r²SCAN predicts that delafossite AgAlO2 (space group R-3m) (+1% biaxial strain in the (0001) plane) has an atomic volume of 11.2 Å³/atom. In the lab, unstrained AgAlO2 (P63/mmc) shows a volume of 11.09 Å³/atom (diffraction).
vdW-DF2 gives BiInSe$_3$ (space group R3m) (remark: without LO-TO splitting) a maximum zone-center phonon frequency (no LO-TO splitting) of 167 cm^-1.
PET-OMat-S (machine-learned potential) gives HfTeH2 (space group I4mm) (remark: without LO-TO splitting) a maximum zone-center phonon frequency (no LO-TO splitting) of 1467 cm^-1.
LDA+U gives LuSBr (space group Pmmn) (at the lattice parameters of TbSBr) a calculated smallest valence-to-conduction band gap at the same k-point of 2.670 eV.
r2SCAN-L predicts that Ti2Os (space group P-3m1) has a net spin moment of 0.40 μB/atom.
LDA gives In2Si2O7 (space group Fd-3m) an atomic volume of 9.4 Å³/atom. As measured, In2Si2O7 (C2/m) has a volume of 11.89 Å³/atom (300 K, diffraction).
r²SCAN predicts that Nb$_3$Ti$_2$Mo$_4$ (space group P$\bar{3}$m1) has a calculated E$_g$ of 0.00 eV.
LDA predicts that NbNi$_2$ (space group Cmcm) has a density of states N(E) averaged over approximately E$_F$ ± 0.4 eV of 0.676 states/eV per atom.
DD-PBE0 predicts that oxygen (space group C2/m) has a calculated smallest valence-to-conduction band gap at the same k-point of 3.074 eV.
TM predicts that La$_2$YTl$_3$S$_3$TeSe$_2$ (space group P1) has a calculated E$_g$ of 1.50 eV.
optB88-vdW predicts that Sn5GeSiC (space group Pm) has a calculated E$_g$ of 0.00 eV.
r²SCAN gives ZnNiSb$_2$ (space group P$\bar{3}$m1) a formation energy per atom of -0.12 eV/atom.
HSE06 gives La2CuGe (space group Fm-3m) a density of states N(E) averaged over approximately E$_F$ ± 0.2 eV of 0.656 states/eV per atom, an average Fermi velocity of 3.209 10⁵ m/s, a G$_{Hill}$ of 26.15 GPa, a polycrystalline Young's modulus (Hill) of 68.43 GPa, a stiffness matrix element C11 of 91.54 GPa and a stiffness matrix element C12 of 43.58 GPa.
HISS+SOC gives HfCuP (space group P$\bar{6}$m2) a calculated E$_g$ of 0.00 eV.
r2SCAN+SOC gives HfTa2C2 (space group Immm) a formation energy per atom of -0.81 eV/atom.
HSE06 gives MnAl (space group Pm-3m) (-0.8% biaxial strain in the (110) plane) (remark: without LO-TO splitting) a maximum zone-center phonon frequency (no LO-TO splitting) of 294 cm^-1.
HSE06 gives TaMo$_2$N$_3$ (space group R32) (remark: doubtful: it includes the strain energy of another functional's geometry) a formation energy per atom of -0.60 eV/atom.
SevenNet-l3i5 (machine-learned potential) predicts that MgHe2TiF6 (space group Fm-3m) has an isotropic aggregate V$_P$ of 7.338 km s⁻¹, a speed of sound (shear waves, polycrystal) of 3.761 km s⁻¹ and a θ$_D$^el of 551.9 K.
HISS gives Hf$_2$WRu (space group P4/mmm) a density of states N(E) averaged over approximately E$_F$ ± 0.2 eV of 0.637 states/eV per atom and an average Fermi velocity of 6.137 10⁵ m/s.
vdW-DF3-opt1 gives copper thiophosphate (space group P$\bar{4}$3m) a density of states N(E) averaged over approximately E$_F$ ± 0.2 eV of 0.191 states/eV per atom.
AM05 gives Ti$_4$GaB$_2$S (space group P$\bar{6}$m2) an atomic volume of 13.6 Å³/atom.
MACE-MPA-0+D3(BJ) (machine-learned potential) predicts that Y$_4$AlGa$_3$O$_{12}$ (space group P$\bar{1}$) has a G$_{Hill}$ of 92.99 GPa, a polycrystalline Young's modulus (Hill) of 240.1 GPa, a maximum zone-centre phonon frequency ω$_{max}$ of the modelled cell of 675.2 cm^-1, an enthalpy of mixing ΔH$_{mix}$ from the Pnma end members YGaO$_3$ and YAlO$_3$ of 4.925 meV atom⁻¹, a ν (Hill average) of 0.291 and an isotropic aggregate V$_P$ of 7.286 km s⁻¹.
r²SCAN gives Hf$_8$Co$_2$MgAg (space group I4/mmm) an atomic volume of 19.5 Å³/atom.
HSE06+BSE predicts that Li$_5$NBr$_2$ (space group Immm) has a lowest direct exciton binding energy of 0.640 eV, an energy of the first bright exciton of 2.969 eV and a n$_{BSE}$(589 nm) of 2.166.
rVV10 gives TiZrSnSe$_6$ (space group R3) (at the lattice parameters of HfZrSnSe$_6$) a density of states N(E) averaged over approximately E$_F$ ± 0.2 eV of 0.377 states/eV per atom.
r²SCAN predicts that β-ZrSi (space group Cmcm) has a formation energy per atom of -0.98 eV/atom. When ZrSi (FeB type, Pnma) is measured, the formation enthalpy is -0.802 eV/atom (298 K).
PET-OMat-S (machine-learned potential) gives Ti$_2$Ru$_4$IrAl$_3$ (space group P4mm) a lowest zone-centre optic mode frequency (negative when imaginary) of 67.06 cm^-1.
PBEsol gives cadmium hafnate (space group R$\bar{3}$) an atomic volume of 13.0 Å³/atom.
HISS+SOC predicts that InAl4P5 (space group I-4) has a calculated smallest valence-to-conduction band gap at the same k-point of 3.125 eV.
PBEsol gives Rb$_2$AuF$_5$ (space group P4/mmm) a lowest zone-centre optic mode frequency (negative when imaginary) of -44.78 cm^-1.
HSE06 predicts that MgZn$_4$S$_3$Te$_2$ (space group Imm2) (uniaxially strained by -1% along [100]) has a calculated smallest valence-to-conduction band gap at the same k-point of 2.051 eV.
SevenNet-l3i5 (machine-learned potential) predicts that Ru2Cu3 (space group I4/mmm) has a lowest zone-centre optic mode frequency (negative when imaginary) of 68.67 cm^-1.